First-principles data

Formula	Symmetry	Case	measured	Theory	Remark	Result
cubic LiTiRhSn	No. 216	-	-	RPA@r2SCAN	doubtful: it includes the strain energy of another functional's geometry	ΔEf -0.72 eV per atom
TaCr2C	Cmmm	-	-	LDA	doubtful: it includes the strain energy of another functional's geometry	ΔEf -0.16 eV per atom
tetragonal Pd6CoSi7	No. 123	-	-	PET-OMat-S (machine-learned potential)	-	second-order elastic constant C44 14.39 GPa; Poisson's ratio (Hill) 0.446; longitudinal sound speed in the polycrystalline material 4.964 km s⁻¹; polycrystalline transverse sound velocity 1.553 km s⁻¹; θD^el 219.7 K
Y2Pt3PdSn2	P3m1	-	-	GGA-PBEsol	-	theoretical band gap 0.00 eV
tetragonal TiCo4Si3	No. 139	at 9 GPa	-	GGA-PBEsol	-	volume per atom 10.5 A^3/atom
YTaN2O	P21/c	-	-	GGA-PBEsol	-	average electron effective mass 0.54 m0
cubic CuInSn	No. 216	-	-	MS-PBEl	-	volume per atom 21.2 A^3/atom
UReB3	P63/mmc	+0.8% uniaxial strain along [11-20]	unstrained UReB3 (P63/mmc): volume = 11.40 Å³/atom (diffraction)	GGA-PBEsol	-	volume per atom 11.2 A^3/atom
tetragonal LaPdIn2Si	No. 107	-	-	PET-OMat-S (machine-learned potential)	-	compression modulus 79 GPa
tetragonal WO3	No. 113	-	WO3 (P21/c): smallest direct gap = 3.5 eV (direct optical gap, photoelectrochemical)	optB88-vdW	-	theoretical min. direct gap 1.097 eV
HfCrRuAl	F-43m	+2.4% biaxial strain in the (111) plane, other dimensions held	-	WC	-	highest spin moment of any atom 2.844 μ_B
trigonal In2Al4As5P	No. 156	-	-	optB88-vdW	-	mh* (harmonic average over directions) 0.218 m0
Cu3Ag2Zn	Cmmm	on the lattice of Au3Ag2Zn	-	r²SCAN	-	density of states N(E) averaged over approximately EF ± 0.4 eV 0.312 states/eV per atom
monoclinic Rh6SnPb	No. 12	ordered variant in C2/m	-	HSE	doubtful: it includes the strain energy of another functional's geometry	ΔEf -0.26 eV per atom
Sr2HfBiO6	P-1	-	-	SevenNet-0 (machine-learned potential)	-	wavenumber of the lowest-lying optical phonon at the Brillouin zone centre (negative if imaginary) 34.56 cm-1
Cs2Sr2PAs	P4mm	-	-	LDA	-	ΔEf -0.95 eV per atom
orthorhombic RePd5	No. 65	(001) in-plane biaxial strain of +2.4%	-	r2SCAN+SOC	-	density of states N(E) averaged over approximately EF ± 0.2 eV 0.845 states/eV per atom; strain energy Es 12.95 meV/atom; direction-averaged in-plane stress σip (positive for tension) 5.495 GPa
tetragonal CsV2S2O	No. 123	-	-	GGA-PBEsol	-	volume per atom 18.6 A^3/atom
hexagonal Fe6In2SnSb	No. 187	in the ferromagnetic phase	-	GGA-PBEsol	-	density of states N(E) averaged over approximately EF ± 0.4 eV 0.951 states/eV per atom; spin polarisation of the electronic states near the Fermi level -43.25 %; highest spin moment of any atom 2.372 μ_B
monoclinic C10H8N2O2	No. 14	-	-	MS0	-	theoretical min. direct gap 3.429 eV
Au3Sn4	C2/m	-	-	PET-OMAD-S (machine-learned potential)	-	wavenumber of the lowest-lying optical phonon at the Brillouin zone centre (negative if imaginary) 19.29 cm-1
tetragonal LaMnIn5	No. 123	-	-	r2SCAN+SOC	doubtful: the run may have ended in a false, metastable or unconverged electronic or spin state	highest spin moment of any atom 3.554 μ_B
rhombohedral AgTePSe	No. 160	-	-	LDA	doubtful: the gap is so narrow that the bands may be inverted	mh* (harmonic average over directions) 0.054 m0
orthorhombic Ge2SeTe	No. 31	(010) in-plane biaxial strain of +2.4%, no out-of-plane cell relaxation	-	rev-vdW-DF2	-	mh* (harmonic average over directions) 0.332 m0; strain energy Es 7.614 meV/atom; direction-averaged in-plane stress σip (positive for tension) 1.879 GPa
tetragonal ScRhGaAl4	No. 123	-	-	HSE	-	density of states N(E) averaged over approximately EF ± 0.2 eV 0.224 states/eV per atom; G_Hill 66.96 GPa; VRH-averaged elastic modulus E 166.5 GPa; second-order elastic constant C11 219.3 GPa; second-order elastic constant C12 40.13 GPa; second-order elastic constant C13 62.20 GPa
orthorhombic In3TlAl2Sb6	No. 25	-	-	GGA-PBEsol	-	volume per atom 33.1 A^3/atom
orthorhombic TaCoTe5	No. 63	-	-	r2SCAN+rVV10	-	ΔEf -0.25 eV per atom
CuCoSnSe4	Imma	+2% biaxial strain in the (001) plane	-	GGA-PBEsol	-	density of states N(E) averaged over approximately EF ± 0.4 eV 0.405 states/eV per atom; strain energy Es 5.486 meV/atom; direction-averaged in-plane stress σip (positive for tension) 2.098 GPa
tetragonal Mg2ZnO3	No. 139	(100) in-plane biaxial strain of +1%	-	LDA	doubtful	mh* (harmonic average over directions) 0.808 m0
orthorhombic Pd2Pt4Ge3	No. 38	-1% uniaxial deformation along [010]	-	r²SCAN	-	volume per atom 15.3 A^3/atom
LiNbO3-type TiNiO3	-	-	-	HSE12s	not the ground state	theoretical band gap 4.29 eV
fergusonite LuNbO4	C2/c	-2% uniaxial strain along [010]	-	r²SCAN	-	volume per atom 11.7 A^3/atom